Calculated properties

[GGA-PBE] KNO3 (R3m), +3% uniaxial strain along [1-100], other dimensions held: mean nearest-neighbour distance = 1.588 angstrom, minimum first-shell distance around N = 1.270 angstrom, distance from N to its farthest first-shell neighbor = 1.272 angstrom
[r²SCAN] CoPt3GeSi3 (Pm, monoclinic) (remark: doubtful: it includes the strain energy of another functional's geometry): ΔH_f = -0.6 eV per atom
[GGA-PBEsol] Mn3Si (trimanganese silicide) (Pm-3m, cubic): density of states within about 0.2 eV of the Fermi energy = 1.010 states/eV per atom, average electron speed at the Fermi level = 1.993 10⁵ m/s, degree of spin polarisation around E_F = 63.86 %, G_H = 75.82 GPa, Hill-averaged Young's modulus = 205.4 GPa, elastic modulus C11 = 265.7 GPa
[LDA] intermetallic AuAgZn6 (R-3m, rhombohedral), P = 7.5 GPa: density of states within about 0.2 eV of the Fermi energy = 0.197 states/eV per atom
[r²SCAN] cubic calcium metastannate, P = 4 GPa: volume per atom = 13 A^3/atom; vs experiment: CaSnO3 (Pm-3m) at ambient pressure: volume 10.97 Å³/atom (diffraction)
[SevenNet-l3i5 (machine-learned potential)] WC (F-43m): volume per atom = 13 A^3/atom; vs experiment: WC (P-6m2): volume 10.32 Å³/atom (diffraction)
[LDA] CuCl2 (Pnnm), -2% biaxial strain in the (010) plane (remark: doubtful): strain energy = 2.971 meV atom⁻¹, avg. in-plane stress (+ = tension) = -1.433 GPa
[PET-MAD-S 1.6 (machine-learned potential)] La3Tl (Pm-3m), +0.5% biaxial strain in the (001) plane: volume per atom = 33 A^3/atom; vs experiment: unstrained La3Tl (Pm-3m): volume 33.75 Å³/atom (diffraction)